Simulation summary

orthorhombic ordered BaSe<sub>0.25</sub>S<sub>0.5</sub>Te<sub>0.25</sub> in Pmmm, +1% uniaxial strain along [001] | GGA-PBEsol | energy relative to the unstrained structure: 0.524 meV atom⁻¹ | tension-positive uniaxial stress: 0.478 GPa
trigonal potassium iridium sulfide KIrS<sub>2</sub> in P-3m1 | r²SCAN | heat of formation: -0.87 eV atom⁻¹
orthorhombic TaW<sub>5</sub>Li<sub>4</sub> intermetallic in Cmmm | MACE-MPA-0 (machine-learned potential) | largest normal-mode wavenumber at the simulation cell's Brillouin-zone center: 337.8 cm-1
hexagonal hafnium zirconium vanadium nitride HfZr<sub>2</sub>VN<sub>4</sub> in P-6m2 | GGA-PBEsol | single-crystal elastic constant C33: 554.8 GPa | single-crystal elastic constant C44: 104.2 GPa | isotropic Poisson ratio (VRH): 0.281 | longitudinal sound velocity v<sub>l</sub> (polycrystalline): 7.191 km/s | S-wave velocity of the polycrystalline material: 3.969 km/s | Debye temperature from elastic constants: 594.9 K
tetragonal Pd<sub>6</sub>CuNiZn<sub>4</sub> intermetallic in I4/mmm | OFR2 (remark: doubtful: it includes the strain energy of another functional's geometry) | heat of formation: -0.39 eV atom⁻¹
SnNb2GaSb2 in P-4m2 | r²SCAN (remark: without LO-TO splitting) | ω<sub>max</sub>(Γ): 231 cm-1
CdI2-type S<sub>2</sub>Si, +1% uniaxial strain along [11-20] | r²SCAN+D3(BJ) | volume per atom: 18.2 Å³/atom; vs observed: unstrained S2Si (I-42d): volume = 21.34 Å³/atom (diffraction)
Pt4Ag3 in I4/mmm | HSE06 | N(E) within ~0.2 eV of E<sub>F</sub>: 0.509 states/eV per atom